Simulation summary

According to r²SCAN+rVV10, Cs3HgI5 (Pbca) has an energy of formation of -1.33 eV/atom.

At the DFT-r2SCAN level, ThNiSn (F-43m) shows a volume of 23.5 Å³/atom. Experimentally, it has a volume of 23.35 Å³/atom (diffraction).